{"compound": "tetragonal BaP₂Rh₂", "space_group": "I4/mmm", "method": "HSE", "remark": "without LO-TO splitting", "highest zone-center phonon [cm-1]": 403}
{"compound": "monoclinic Cl₂Na", "space_group": "C2/m", "method": "PET-OMAD-S (machine-learned potential)", "remark": "without LO-TO splitting", "highest zone-center phonon [cm-1]": 404}
{"compound": "K2YO6I", "space_group": "Fm-3m", "system": "+1% biaxial strain in the (001) plane", "method": "HSE", "remark": "without LO-TO splitting", "highest zone-center phonon [cm-1]": 801}
{"compound": "tetragonal Ag₂CuMo₂", "space_group": "I4mm", "system": "+1.6% uniaxial strain along [001]", "method": "EAM (force field)", "remark": "doubtful: it relaxed to a cell whose proportions differ from the given one's by over 8%; without LO-TO splitting", "highest zone-center phonon [cm-1]": 201}
{"compound": "MgLaAuGa", "space_group": "F-43m", "method": "HSE", "remark": "without LO-TO splitting", "highest zone-center phonon [cm-1]": 181}
{"compound": "triclinic Cl₆PdS₂", "space_group": "P1̄", "system": "at 2 GPa", "method": "HSE06+D3", "remark": "without LO-TO splitting", "highest zone-center phonon [cm-1]": 533}
{"compound": "CaZn3SeTe3", "space_group": "R3m", "system": "+1.6% biaxial strain in the (0001) plane", "method": "r²SCAN", "remark": "without LO-TO splitting", "highest zone-center phonon [cm-1]": 227}
{"compound": "Rb4AgH5", "space_group": "R-3m", "method": "GGA-PBEsol", "remark": "without LO-TO splitting", "highest zone-center phonon [cm-1]": 834}
{"compound": "trigonal PtS₂Se₂Ti", "space_group": "P3m1", "method": "rVV10", "remark": "without LO-TO splitting", "highest zone-center phonon [cm-1]": 311}
{"compound": "LuZr3In2", "space_group": "P-3m1", "method": "HSEsol", "remark": "without LO-TO splitting", "highest zone-center phonon [cm-1]": 202}
{"compound": "TaCo4Al5", "space_group": "P4/mmm", "method": "SevenNet-0 (machine-learned potential)", "remark": "without LO-TO splitting", "highest zone-center phonon [cm-1]": 373}
{"compound": "tetragonal LiNaO₄Te", "space_group": "I4̄", "system": "+2.4% uniaxial strain along [110], other dimensions held", "method": "B3LYP", "remark": "without LO-TO splitting", "highest zone-center phonon [cm-1]": 782}
{"compound": "Sr2Mg3O5", "space_group": "Immm", "system": "+0.8% uniaxial strain along [001]", "method": "HISS", "remark": "without LO-TO splitting", "highest zone-center phonon [cm-1]": 614}
{"compound": "Ca2CuO3", "space_group": "Immm", "system": "-3% uniaxial strain along [100]", "measured": "unstrained Ca2CuO3 (Immm): highest zone-centre phonon 670 cm⁻¹ (powder, FTIR transmission)", "method": "GGA-PBEsol", "remark": "without LO-TO splitting", "highest zone-center phonon [cm-1]": 646}
{"compound": "orthorhombic Al₄As₃N", "space_group": "Pmm2", "system": "on the lattice of Ga4NAs3", "method": "r²SCAN", "remark": "without LO-TO splitting", "highest zone-center phonon [cm-1]": 619}
{"compound": "monoclinic diarsenic triselenide", "space_group": "C2/m", "method": "HSE06+D3(BJ)", "remark": "without LO-TO splitting", "highest zone-center phonon [cm-1]": 262}
{"compound": "bixbyite aluminum(III) oxide", "measured": "Al2O3 (corundum, R-3c): highest zone-centre phonon 751 cm⁻¹ (ceramic, Raman backscattering)", "method": "GGA-PBEsol", "remark": "without LO-TO splitting", "highest zone-center phonon [cm-1]": 795}
{"compound": "Hf2TaReS4Se4", "space_group": "C2/m", "method": "r2SCAN+D3(BJ)", "remark": "without LO-TO splitting", "highest zone-center phonon [cm-1]": 341}
{"compound": "stannite Cu2ZnSiTe4", "space_group": "I-42m", "system": "+2.4% biaxial strain in the (100) plane", "method": "PET-OMat-S+D3(BJ) (machine-learned potential)", "remark": "without LO-TO splitting", "highest zone-center phonon [cm-1]": 346}
{"compound": "Sc2Te", "space_group": "I4/mmm", "system": "-1.5% biaxial strain in the (001) plane", "method": "HSE", "remark": "without LO-TO splitting", "highest zone-center phonon [cm-1]": 315}
{"compound": "tetragonal HfPdZr₂", "space_group": "P4/mmm", "method": "HSE", "remark": "without LO-TO splitting", "highest zone-center phonon [cm-1]": 178}
{"compound": "rhombohedral AsCaIZn", "space_group": "R3̄m", "method": "rVV10", "remark": "without LO-TO splitting", "highest zone-center phonon [cm-1]": 238}
{"compound": "monoclinic CuIn₂Sn", "space_group": "Pm", "method": "GGA-PBEsol", "remark": "without LO-TO splitting", "highest zone-center phonon [cm-1]": 131}
{"compound": "Lu6TeO12", "space_group": "R-3", "system": "on the lattice of Y6TeO12", "method": "GGA-PBEsol", "remark": "without LO-TO splitting", "highest zone-center phonon [cm-1]": 642}